Simulation summary

FeTi6Sb (space group P42/mnm, #136) by r²SCAN -> formation enthalpy -0.18 eV per atom
Sr2SiSe4 (space group Pnma, #62) by HSEsol -> calculated energy gap 3.36 eV
Sr2NbMoO6 (space group P21/c) by r2SCAN+U -> net magnetization 0.00 μB per atom
V3Li5Te7O30 (space group P1, #1) by r2SCAN+U -> crystal density 4.65 g cm⁻³, energy relative to competing phases 25 meV per atom
VKO3 (space group P21, #4) by G₀W₀@r2SCAN -> calculated difference between the direct and fundamental G0W0 band gaps without excitonic effects 0.10 eV
NbLi3O4 (space group Pmn21, #31) by HSE06 -> calculated smallest direct gap 7.11 eV
Pb4Sr3Te7 (space group R3, #146) by HSE06 -> calculated smallest direct gap 2.21 eV
Be2Ge (space group Fm-3m, #225) by PBE -> volume per atom 12.9 Å³/atom
NaBO2 (space group R-3c) by r2SCAN+rVV10 -> volume per atom 10.5 Å³/atom [measured: volume = 11.08 Å³/atom (diffraction)]
FeNiOF3 (space group P-1, #2) by r2SCAN+rVV10 -> maximum magnetic moment on an individual atom 3.79 Bohr magnetons, saturation magnetization 0.54 T, energy of the lowest non-ferromagnetic order relative to the ferromagnetic state -96.8 meV per magnetic atom
MnNi2F6 (space group P42/mnm, #136) by r2SCAN+U -> largest altermagnetic band splitting 0.15 eV, average AM spin splitting 0.055 eV, altermagnetic (AM) stabilisation energy ΔE = min(E_non-AM) − min(EAM) 7.1 meV per magnetic atom
VS (space group P63/mmc, #194) by HSE06 -> HSE06 band gap 2.67 eV
Tl3Fe3V2O11 (space group P1) by r²SCAN -> maximum magnetic moment on an individual atom 3.75 Bohr magnetons, saturation magnetization 0.19 T, energy of the lowest non-ferromagnetic order relative to the ferromagnetic state -300 meV per magnetic atom
MoTaBa2O6 (space group Cmcm, #63) by r²SCAN -> volume per atom 13.8 Å³/atom
ZrPbF6 (space group Cmme, #67) by r2SCAN+rVV10 -> volume per atom 13.8 Å³/atom
Sm2O3 (space group R-3c, #167) by HSE06 (remark: 4f moments left out) -> net magnetization 0.00 μB per atom
paraelectric SbSI (space group Pnma) by HSE06 with spin-orbit coupling -> calculated energy gap 2.03 eV [measured: band gap = 1.89 eV (paraelectric orthorhombic Pnma, single crystal, 300 K, optical absorption spectroscopy)]
W5Si3B (space group P63/mcm), no spin by PBE -> volume per atom 13.7 Å³/atom
Ga2Ca3P4 (space group C2/c, #15) by HSE06 -> calculated energy gap 1.68 eV
Ca2Tl2O5 (space group Cmc21, #36) by r²SCAN -> formation enthalpy -1.89 eV per atom
FeMnYSrO6 (space group Pc, #7) by r2SCAN+U -> formation enthalpy -2.70 eV per atom
TiCuF6 (space group P-1, #2) by r²SCAN -> crystal density 3.70 g cm⁻³, energy relative to competing phases -24 meV per atom, cohesive energy per atom 4.71 eV per atom
CsRbAu2 (space group C2/c), compare: mixture by PBEsol against the same mixture -> ΔE vs. competing-phase mixture (PBEsol) 25 meV per atom
SrIn2O4 (space group Fd-3m) by r2SCAN+rVV10 -> compression modulus 132 GPa
antiperovskite Ni3CoN, compare: elements by PBEsol -> V0 (PBEsol) 10.02 Å³/atom, formation energy calculated with the PBEsol functional 0.121 eV per atom, maximum local magnetic moment (PBEsol) 1.95 Bohr magnetons
PdNiK2F6 (space group Pmn21, #31) by r2SCAN+U -> volume per atom 14.1 Å³/atom
Ni3Te2 (space group P21/m, #11) by r²SCAN -> volume per atom 17.3 Å³/atom [measured: volume = 17.41 Å³/atom (diffraction)]
RbCoO2 (space group Cmcm) by r2SCAN+rVV10 -> rigidity modulus 17 GPa, E-modulus 45 GPa
FeF3 (space group R32), transition: Curie by r2SCAN+U fit to orders -> Curie temperature TC in the mean-field approximation (energy-mapping method) 577 K, Curie–Weiss temperature ΘCW from exchange parameters fitted to magnetic orderings -516 K, spin-wave bandwidth (total-energy mapping method) 69 meV, spin-wave stiffness constant from a fit to the energies of magnetic configurations 541 meV Å² [measured: FeF3 (rhombohedral, R-3c): Curie-Weiss temperature = -600 K (approximate)]
Al2KH7 (space group P4/mmm, #123) by PBEsol -> formation enthalpy -0.10 eV per atom
Cs2MgHg2Te4 (space group I-42d) by PBE -> volume per atom 63.0 Å³/atom
Te2Cl (space group C2/m, #12) by r2SCAN+D4 -> crystal density 5.00 g cm⁻³, energy relative to competing phases 43 meV per atom [measured: Te2Cl (Pnma): density = 5.08 g/cm³ (single crystal, X-ray density, X-ray diffraction)]